First-principles data

In the lab, La2O3 (P-3m1) shows a static permittivity of 30 (approximate value). Calculations on hexagonal La2O3 (P-3m1) with PBEsol yield a static permittivity of 26.
In the lab, MgS (rock salt, Fm-3m) shows a static permittivity of 11. With PBEsol, we obtain for wurtzite magnesium sulfide (#186) a static permittivity of 7.
As measured, SnS2 (P-3m1) has a static permittivity of 17.8 (in the basal plane). With PBE+D3(BJ), we obtain for 2H-tin disulfide (#164) a static permittivity of 15.
With PBEsol, we obtain for InAlN₂ (#160) (6 GPa) (remark: doubtful) a static permittivity of 11.
With r2SCAN, we obtain for YScIn₂N₄ (#166) (under uniaxial strain of -4.5% in the [112̄0] direction) a static permittivity of 46.
Experiment gives GaP (zincblende, F-43m) a static permittivity of 11.1 (298 K). With PBEsol, we obtain for GaP (gallium phosphide) (#166) (remark: doubtful) a static permittivity of 14.
When LuF3 (Pnma) at ambient pressure is measured, the static permittivity is 9.093 (along a, 295 K, polarized infrared reflectance). Calculations on LuF₃ (lutetium fluoride) (#164) (4 GPa) with PBEsol yield a static permittivity of 9.
Calculations on ScAlN₂ (#160) (+0.75% isotropic strain within the (101̄0) plane) with PBEsol yield a static permittivity of 11.
As measured, unstrained CsBr (CsCl structure, Pm-3m) has a static permittivity of 6.38 (298 K, at 1.6 kHz). With PBEsol, we obtain for CsBr (cesium bromide) (#225) (using the CsCl cell parameters) a static permittivity of 5.
Calculations on wurtzite beryllium telluride (under uniaxial strain of -0.75% in the [112̄0] direction) with PBEsol yield a static permittivity of 8.
With PBEsol, we obtain for ScInN₂ (#156) (-0.75% isotropic strain within the (0001) plane) a static permittivity of 13.
With PBE+D3(BJ), we obtain for W₂S₃Se (#156) (+1.2% isotropic strain within the (0001) plane) (remark: doubtful) a static permittivity of 12.
With r2SCAN, we obtain for NaNCO (#160) a static permittivity of 4.
Experimentally, NaNO3 (R-3c) has a static permittivity of 5.2 (293 K). Calculations on nitratine (NaNO3) (R-3c) with PBE yield a static permittivity of 6.
With PBE+D3(BJ), we obtain for MgZnCl4 (C2/m) a static permittivity of 7.
Measurements on PbZr0.5Ti0.5O3 (alloy) find a static permittivity of 1800. With PBE, we obtain for Pb₂ZrTiO₆ (PZT 50/50) (#25) (relaxed from Pm) a static permittivity of 143.